First-principles data

Task: estimate the PBEsol result for a freestanding sheet of MoSeTe (+0.75% in-plane uniaxial strain perpendicular to the shortest lattice vector).
Answer: m_e* 0.59 m0

Q: What does PET-OMat-S (machine-learned potential) give for rock salt indium nitride [Fm3̄m] (external pressure of 3 GPa)?
A: The incompressibility is 167 GPa.
In experiments on InN (rocksalt, Fm-3m) at ambient pressure, the bulk modulus is 170 GPa.

Task: estimate the PBE+U result for H4CoO2Cl2 [C2/m].
Answer: largest local magnetic moment (spin contribution) 2.510 μB
When H4CoO2Cl2 (C2/m) is measured, the ordered moment is 3.3 μB (single crystal, for Co, neutron diffraction).

Task: estimate the LDA result for Si4C3Ge [P3m1].
Answer: D(E) averaged from about 0.2 eV below to about 0.2 eV above E_F 0.230 states/eV per atom

Q: What does WC give for ordered Hf₀.₇₅Zr₀.₂₅O₂ [Cmmm]?
A: The calculated band-gap energy is 3.40 eV.

Task: estimate the MACE-MPA-0 (machine-learned potential) result for Pb2CGe [P3m1].
Answer: shear modulus (VRH average) 16.51 GPa, modulus of elasticity (Hill average) 44.50 GPa, C11 70.81 GPa, C12 36.37 GPa, C13 38.88 GPa and C33 67.20 GPa

Q: What does PBEsol give for ordered PbHf₀.₅Ti₀.₅O₃ [P4/mmm] (external pressure of 3 GPa)?
A: The directionally averaged hole effective mass (harmonic mean) is 0.415 m0.

Task: estimate the r2SCAN result for ScMgSe₂I [I4̄m2].
Answer: V/N 29.7 Å^3/atom

Q: What does LDA give for L10 CuNi (+0.5% uniaxial deformation along [110]) (remark: doubtful)?
A: The D(E) averaged from about 0.2 eV below to about 0.2 eV above E_F is 1.092 states/eV per atom.

Q: What does PBEsol give for In₄NPAs₂ [P4̄2m] (external pressure of 2 GPa)?
A: The volume change is -2.606 %.

Task: estimate the PBE+D3 result for Au₂Cs₂Br₅F [Fmm2].
Answer: V/N 33.2 Å^3/atom

Q: What does PBE give for ordered Mg₀.₇₅Cd₀.₂₅O [P2/m] (in the Mg₃ZnO₄ lattice)?
A: The calculated direct band gap is 2.251 eV.

Task: estimate the r2SCAN result for ordered Sc₀.₅Al₀.₅N [C2/m] (remark: doubtful: it includes the strain energy of another functional's geometry).
Answer: formation energy -1.71 eV/atom

Q: What does PBEsol give for W₂NbTa₂C₅ [R3̄m] (external pressure of 5 GPa)?
A: The D(E) averaged from about 0.2 eV below to about 0.2 eV above E_F is 0.317 states/eV per atom.

Q: What does PBE+D3(BJ) give for VMoS₄ [P6̄m2] (under biaxial strain of -2.4% in the (0001) plane)?
A: The D(E) averaged from about 0.2 eV below to about 0.2 eV above E_F is 0.358 states/eV per atom, the spin polarization around the Fermi energy is -19.58 %, the largest local magnetic moment (spin contribution) is 0.475 μB, the strain energy is 15.91 meV atom⁻¹ and the average in-plane stress (tensile positive) is -6.475 GPa.

Task: estimate the r2SCAN result for ReMoO6 [Imma] (at 4.5 GPa).
Answer: D(E) averaged from about 0.4 eV below to about 0.4 eV above E_F 0.179 states/eV per atom

Task: estimate the HSEsol result for vanadium diselenide [P3̄m1].
Answer: largest local magnetic moment (spin contribution) 1.333 μB

Q: What does PBEsol give for ordered Ge₀.₆₂₅Si₀.₃₇₅ [P3m1]?
A: The cell parameter a is 3.934 Å, the c is 12.90 Å, the crystal density is 4.297 g/cm3 and the average nearest-neighbor distance ⟨d_NN⟩ is 2.399 Å.

Task: estimate the PBEsol result for ZrSSe [P6₃mc].
Answer: calculated band-gap energy 0.00 eV
Experimentally, ZrSSe (P-3m1) has a band gap of 1.46 eV (single crystal, n-type, approximate).

Q: What does PET-OMat-S+D3(BJ) (machine-learned potential) give for ordered W₀.₇₅Mo₀.₂₅SSe [Pmm2] (under biaxial strain of +2% in the (010) plane)?
A: The strain energy is 11.17 meV atom⁻¹ and the average in-plane stress (tensile positive) is 4.622 GPa.

Task: estimate the MACE-MPA-0 (machine-learned potential) result for InGa2AlSb4 [R3m].
Answer: shear modulus (VRH average) 22.87 GPa, modulus of elasticity (Hill average) 59.06 GPa, C11 83.07 GPa, C12 31.05 GPa, C13 26.18 GPa and C33 91.20 GPa

Q: What does PBE+D3(BJ) give for ReWS₂Te₂ [P6̄m2]?
A: The D(E) averaged from about 0.2 eV below to about 0.2 eV above E_F is 0.385 states/eV per atom.

Q: What does PBE give for ordered AlP₀.₄As₀.₆ [R3m]?
A: The C13 is 36.44 GPa, the C33 is 146.6 GPa, the C44 is 37.60 GPa, the VRH Poisson's ratio is 0.256, the Vickers hardness (empirical model) is 6.432 GPa and the speed of sound (longitudinal, polycrystalline) is 6.450 km/s.

Task: estimate the PBE result for a sheet of ZrMoSe4 (+1% uniaxial strain in its plane, at right angles to a shortest lattice vector) (remark: doubtful: the cell may not be fully relaxed).
Answer: work function 5.61 eV

Q: What does Stillinger-Weber (force field) give for Cd4SSeTe2 [Pm] (at 0.5 GPa)?
A: The V/N is 29.6 Å^3/atom.

Task: estimate the PBEsol result for ordered Ga₀.₅Al₀.₅P₀.₂₅As₀.₇₅ [Cm] (uniaxial [100] strain of +2%, laterally clamped).
Answer: directionally averaged hole effective mass (harmonic mean) 0.177 m0, strain energy 3.609 meV atom⁻¹ and uniaxial stress (tension positive) 2.795 GPa

Task: estimate the PBE+U result for ordered LiTa₀.₅Nb₀.₅O₃ [R3̄].
Answer: m_e* 0.61 m0

Task: estimate the PBEsol result for CdZnS2 [Pm].
Answer: cell parameter a 6.859 Å, lattice parameter b 3.940 Å, c 13.17 Å, crystal density 4.582 g/cm3, average nearest-neighbor distance ⟨d_NN⟩ 2.380 Å and lattice angle β of the conventional cell 99.91 degrees

Q: What does PBE+D3(BJ) give for MgHgCl2Br2 [Cm] (remark: doubtful)?
A: The directionally averaged hole effective mass (harmonic mean) is 1.133 m0.

Task: estimate the PBEsol result for TaVO₄ [Cmmm] (external pressure of 10 GPa).
Answer: D(E) averaged from about 0.2 eV below to about 0.2 eV above E_F 0.551 states/eV per atom, spin polarization around the Fermi energy 86.37 % and largest local magnetic moment (spin contribution) 1.608 μB

Task: estimate the PBE result for ordered TlIn₀.₅Ga₀.₅Se₂ [I4̄2m] (+3% uniaxial deformation along [001]).
Answer: strain energy 5.185 meV atom⁻¹ and uniaxial stress (tension positive) 1.960 GPa

Q: What does optB88-vdW give for a freestanding sheet of molybdenum dibromide dioxide (in-plane strain: -0.5%, biaxial)?
A: The ionization energy is 6.69 eV.